BiSbO4 (Cmmm) (+1.6% [001] uniaxial strain) was studied in CHGNet 0.3.0 (machine-learned potential), where its cell volume per atom equals 15 Å3/atom. In the lab, unstrained BiSbO4 (C2/c) shows a volume of 12.86 Å³/atom (293 K, diffraction).